DFT results

Fe-langasite Sr3Fe3Si2SbO14 by HSE06 (remark: not the ground state) → calculated widest gap in the density of states around E_F 3.739 eV, calculated energy of the lowest unoccupied state relative to the highest occupied state 3.739 eV, largest local spin magnetic moment μ_spin 4.018 μ_B [measured: ordered moment = 4.31 μB (for Fe, 1.8 K, neutron powder diffraction)]